Simulation summary

tetragonal IrRuEuAs2 [I-4m2] | r2SCAN meta-GGA | net magnetization: 1.42 μB/atom
K3Au2O4 [Cmcm] | r2SCAN meta-GGA | net magnetization: 0.00 μB/atom
monoclinic Lu5TlSe8 [C2/m] | r2SCAN+rVV10 | ΔH_f: -1.90 eV atom⁻¹
orthorhombic MgB4C2N2 [Pmc21] | r2SCAN meta-GGA | net magnetization: 0.00 μB/atom
hexagonal MnPtGa [P63/mmc] | r2SCAN meta-GGA | maximum local moment m_max: 4.03 μB | μ_0M: 1.05 T | absolute DOS spin polarization at E_F: 2 %; vs lab value: saturation moment per atom = 1.05 μB (Ni2In type, powder, magnetometry)
EuMgF4 [Cmcm] | r2SCAN meta-GGA (remark: the magnetic order is undecided) | net magnetization: 1.17 μB/atom
LiEuBrCl2 [Pnma] | r2SCAN meta-GGA (remark: the magnetic order is undecided) | net magnetization: 1.40 μB/atom
trigonal ordered Cs0.5Na2.5As [P3m1] | r2SCAN+rVV10 | ΔH_f: -0.49 eV atom⁻¹
ThCr2Si2-type Ir2LuSi2 [I4/mmm] | r2SCAN meta-GGA | bulk modulus K: 197 GPa
hexagonal CaSeHBr [P63mc] | G0W0@r2SCAN, before the exciton | computed fundamental gap from G0W0 without electron–hole interaction: 5.78 eV
Th3ON3Br [Cmcm] | r2SCAN+rVV10 | net magnetization: 0.00 μB/atom
orthorhombic AuBeCsS2 [Fmmm] | HSEsol | computed bandgap: 2.00 eV